Computed values

At the LDA (VWN) level, zirconium(III) nitride (P63/mmc, #194) (remark: doubtful) shows an average vF of 5.834 10⁵ m/s. At the r2SCAN+D4 level, L12 CuAu3 (ε_[001] = -1%, uniaxial) shows an average vF of 8.947 10⁵ m/s, a strain-induced change in total energy of 0.356 meV atom⁻¹ and a longitudinal stress in uniaxial tension (+) or compression (−) of -0.690 GPa. At the PBE+rVV10L level, InAuAsCl (P3m1, #156) (remark: doubtful) shows an average vF of 3.984 10⁵ m/s. According to PBE, NbTaC2 (P4/mmm, #123) (remark: doubtful) has an average vF of 8.499 10⁵ m/s. According to LDA, NiVSi (F-43m, #216) has an average vF of 1.541 10⁵ m/s, a DOS spin polarization near EF of 64.27 % and a maximum spin magnetic moment on a single atom of 0.612 μB. At the optB86b-vdW level, NbTaP2 (R-3m, #166) (remark: doubtful) shows an average vF of 5.761 10⁵ m/s. At the PBE level, hcp cobalt metal (initial structure: hcp) (remark: doubtful) shows an average vF of 3.359 10⁵ m/s. At the r2SCAN level, delta-TaN (Fm-3m) shows an average vF of 10.48 10⁵ m/s. When SnCo2Ti (Fm-3m) at ambient pressure is measured, the ordered moment is 1.03 μB (for Co, Moment per Co). According to LDA, Heusler SnCo2Ti (pressurized to 4.5 GPa) has an average vF of 1.959 10⁵ m/s and a maximum spin magnetic moment on a single atom of 0.825 μB. At the PBE level, omega-phase columbium shows an average vF of 4.485 10⁵ m/s, a C11 of 253.6 GPa, a C12 of 141.6 GPa, a C13 of 88.17 GPa, a C33 of 362.5 GPa and a C44 of -5.80 GPa. According to PBEsol, ScLa3 (Imm2, #44) (ε_[010] = -2.4%, uniaxial) has an average vF of 2.182 10⁵ m/s, a strain-induced change in total energy of 2.982 meV atom⁻¹ and a longitudinal stress in uniaxial tension (+) or compression (−) of -1.200 GPa. At the PBE level, CuNi (P-6m2, #187) shows an average vF of 3.289 10⁵ m/s and a maximum spin magnetic moment on a single atom of 0.224 μB. According to PBE, In3Y (Pm-3m, #221) (pressurized to 10 GPa) (remark: doubtful) has an average vF of 6.719 10⁵ m/s. According to r2SCAN, hcp Mg (P63/mmc) (remark: doubtful) has an average vF of 9.252 10⁵ m/s. At the PBE+SOC level, CsCl-type CaPd (Pm-3m) (remark: doubtful) shows an average vF of 6.304 10⁵ m/s. According to TPSS, Heusler InCo2Fe has an average vF of 5.895 10⁵ m/s and a maximum spin magnetic moment on a single atom of 2.798 μB. At the r2SCAN level, AgAl3 (P4/mmm) (remark: doubtful) shows an average vF of 10.41 10⁵ m/s. According to PBEsol, NiAs-type titanium(II) telluride (remark: doubtful) has an average vF of 2.064 10⁵ m/s. At the r2SCAN level, Zn2AgCo (P4/mmm, #123) shows an average vF of 5.238 10⁵ m/s. According to MS2, YLa (P3m1, #156) (remark: doubtful) has an average vF of 2.230 10⁵ m/s. According to r2SCAN, FeCo3 (Pm-3m) (remark: doubtful) has an average vF of 4.735 10⁵ m/s. According to r2SCAN, hexagonal close-packed elemental rhodium (ε_[0001] = -1%, uniaxial) (remark: doubtful) has an average vF of 3.863 10⁵ m/s and a strain-induced change in total energy of 1.103 meV atom⁻¹. At the PBE+rVV10L level, In2NP (P-6m2, #187) shows an average vF of 2.284 10⁵ m/s. At the PBE level, BiInLiCl (P-6m2, #187) shows an average vF of 3.230 10⁵ m/s.